- Li3P2O2N3 [P21, No. 4]: r2SCAN meta-GGA E_f -1.61 eV per atom
- Li4Sr3Sb4 (lithium strontium antimonide) [Immm, No. 71]: DFT (PBE) E_f -0.88 eV per atom
- intermetallic GdPt5 [F-43m, No. 216]: DFT (PBE) magnetization M 0.00 μB/atom
- CsSr2ReO6 [P21/m]: HSE06 hybrid DFT calculated smallest direct gap 3.19 eV
- spinel magnesium indium oxide [Fd-3m, No. 227]: DFT (PBE) magnetization M 0.00 μB/atom
- FeRuO4 (iron ruthenium oxide) [I41md, No. 109]: r2SCAN meta-GGA ρ 5.92 g cm⁻³, energy above the convex hull of competing phases -10 meV/atom, cohesive energy (E_coh) 5.05 eV per atom
- Li2BiFe3O8 (lithium bismuth iron oxide) [R-3m, No. 166]: r2SCAN+U ρ 5.38 g cm⁻³
- FeZrBr6 (iron zirconium bromide) [C2/c, No. 15]: r2SCAN+U ρ 4.10 g cm⁻³, energy above the convex hull of competing phases -1 meV/atom
- AgSe [P63/mmc]: r2SCAN meta-GGA ρ 7.46 g cm⁻³, energy above the convex hull of competing phases 105 meV/atom, cohesive energy (E_coh) 2.70 eV per atom, total density of states (TDOS) at E_F 0.54 per eV per atom
- ScTeI [Pmmn], gap: HSE06, wavelength: 589, thickness: 500: r2SCAN+D4 with independent particles and HSE06's gap, where absorption reaches 1 per μm absorption onset (α = 1 μm⁻¹) 1.90 eV
- NdRh2Ge2 [I4/mmm]: DFT (PBE) E_f -0.89 eV per atom
- Eu2Zn2Sb2O [P-4m2]: DFT (PBE) highest magnetic moment on any atom 6.53 μ_B, μ_0M_s 1.00 T, absolute spin polarisation at the Fermi level 97 %, energy by which FM order is favored over the best competing order 11 meV per magnetic atom
- NaCu3TiS4 [P-43m]: r2SCAN meta-GGA high-frequency dielectric constant ε_∞ (r2SCAN) 5.79
- intermetallic TaOs [Pm-3m, No. 221]: r2SCAN meta-GGA ρ 19.35 g cm⁻³, cohesive energy (E_coh) 8.29 eV per atom, total density of states (TDOS) at E_F 1.11 per eV per atom
- intermetallic Nb2ReAu2 [I4/mmm, No. 139]: r2SCAN meta-GGA bulk modulus B_0 225 GPa
- Li2CdGe (lithium cadmium germanide) [P4/nmm, No. 129]: r2SCAN meta-GGA ρ 4.98 g cm⁻³, energy above the convex hull of competing phases 56 meV/atom, cohesive energy (E_coh) 2.30 eV per atom, total density of states (TDOS) at E_F 0.04 per eV per atom
- AsTeI [P3m1, No. 156]: r2SCAN+rVV10 ρ 5.72 g cm⁻³, energy above the convex hull of competing phases -31 meV/atom, cohesive energy (E_coh) 2.46 eV per atom
- NdNbN2 (neodymium niobium nitride) [Fd-3m, No. 227]: DFT (PBE) (remark: 4f moments left out) magnetization M 0.00 μB/atom
- Pb2TeO5 [C2/c, No. 15]: DFT (PBE) mean atomic volume 15.5 A^3/atom; vs observed: volume 14.66 Å³/atom (diffraction)
- Zr2Te4O11Cl2 [P-1, No. 2]: r2SCAN+rVV10 calculated energy band gap 3.47 eV
- strontium metaborate (SrB2O4) [C2, No. 5]: HSE06 hybrid DFT calculated smallest direct gap 6.97 eV
- Sr2FeO3F [P4/nmm, No. 129]: r2SCAN+U E_f -2.91 eV per atom
- KNb(AsO4)2 [C2/m, No. 12]: r2SCAN+rVV10 calculated energy band gap 2.77 eV
- MgMnTi2O6 [R3]: PBEsol+DMFT at 600 K magnetic-ion character at the poorer band edge in DMFT, set to 0 if gapless or if a wide band determines the gap 0.0 %, site-averaged persistent magnetic moment μ_Mn in DMFT 4.8 μ_B